Simulation summary

| Formula | Space group | Functional | Compression modulus [GPa] | measured |
|---|---|---|---|---|
| W2ZnO6 | Pmn21, no. 31 | r2SCAN+U | 159 | - |
| SnMgAg2S4 | P-42m, no. 111 | r²SCAN | 57 | - |
| β-YDS | - | r2SCAN+rVV10 | 149 | Y2Si2O7 (γ, P21/c): bulk modulus = 112 GPa (ceramic) |
| IrVI6 | P-31m | r2SCAN+D4 | 12 | - |
| TiCrLaCaO6 | Pc, no. 7 | r²SCAN | 192 | - |
| scheelite-type potassium tetraoxoruthenate(VII) | - | r²SCAN | 26 | - |
| Pb2V2O7 | P21/c | r2SCAN+U+rVV10 | 56 | - |
| YTlCs2Br6 | Fm-3m, no. 225 | r2SCAN+rVV10 | 19 | - |
| Mn5Os3 | Cmmm | r²SCAN | 186 | - |
| Fe4MnGe6 | C2, no. 5 | r²SCAN | 106 | - |
| FeMn5 | Cmmm, no. 65 | r²SCAN | 81 | - |
| Co2PrB2 | I4/mmm, no. 139 | r²SCAN | 149 | - |
| MnHf | Fd-3m, no. 227 | r²SCAN | 99 | - |
| gadolinium orthovanadate (GdVO4) | I41/amd, no. 141 | r²SCAN | 134 | bulk modulus = 114.6 GPa (powder, ultrasonic measurements) |
| dirubidium tungstate (Rb2WO4) | C2/m, no. 12 | r²SCAN | 29 | - |
| cubic Laves phase Ni2Hf | - | GGA-PBEsol | 198 | - |
| Ruddlesden-Popper barium orthoplumbate | - | r2SCAN+rVV10 | 102 | - |
| Al2Ca5Si3O14 | P1, no. 1 | r²SCAN | 70 | - |
| MoLa6O12 | R-3, no. 148 | r²SCAN | 130 | - |
| CdZnSeS | R3m | r2SCAN+rVV10 | 65 | - |
| Cu4Te3S | Pmm2 | r2SCAN+rVV10 | 35 | - |
| Co2Fe8Si | C2/m, no. 12 | r²SCAN | 181 | - |
| BiGd3O3 | C2/m, no. 12 | r²SCAN | 98 | - |
| MgCd2Se3 | Imm2 | r²SCAN | 51 | - |